compound	symmetry	system	method	result	experiment
zinc-blende boron phosphide	-	biaxial ε∥ = +2.25%, (001) plane	DFT (PBE)	volume 12.2 Å³ per atom	unstrained BP (F-43m): volume 11.68 Å³/atom (diffraction)
rhombohedral perovskite cesium germanium trichloride	-	-	PET-MAD-S 1.6+D3(BJ) (machine-learned potential)	volume 31.3 Å³ per atom	-
Mo2CuAl	P4/mmm	-	DFT (PBEsol)	calculated band gap 0.00 eV	-
SnSi₅	P3m1, no. 156	biaxial ε∥ = +2.4%, (0001) plane	DFT-LDA	lowest optical phonon at the zone centre (negative if imaginary) 69.88 cm⁻¹	-